Simulation summary

Task: estimate the PET-OMat-S (machine-learned potential) result for CEuO3 (R3m) (under an applied pressure of 12 GPa).
Answer: mean atomic volume 11.1 A^3/atom

Q: What does DFT (PBE) give for rock-salt CTa (under uniaxial strain of -2% in the [111] direction)?
A: The mean atomic volume is 11.1 A^3/atom.
Measurements on unstrained CTa (Fm-3m) find a volume of 11.04 Å³/atom (diffraction).

Task: estimate the DFT (PBE) result for 2H-SiC (P63mc) (started as wurtzite).
Answer: mean atomic volume 10.5 A^3/atom
In experiments on SiC (P63mc), the volume is 10.34 Å³/atom (diffraction).

Q: What does DFT (PBE) give for MoGe2 (Pnma) (+3% uniaxial strain along [001])?
A: The mean atomic volume is 16.3 A^3/atom.
As measured, unstrained MoGe2 (Pnma) has a volume of 15.65 Å³/atom (diffraction).

Task: estimate the DFT (PBE) result for Br10K3OW2 (I4/mmm).
Answer: mean atomic volume 32.6 A^3/atom

Task: estimate the rev-vdW-DF2 result for Cl4GeSn (C2/m).
Answer: mean atomic volume 27.7 A^3/atom

Task: estimate the DFT (LDA) result for BiSbSe2Te (R3m).
Answer: mean atomic volume 27.8 A^3/atom

Task: estimate the MACE-MPA-0 (machine-learned potential) result for NbS4Ti (Cmmm).
Answer: mean atomic volume 20.1 A^3/atom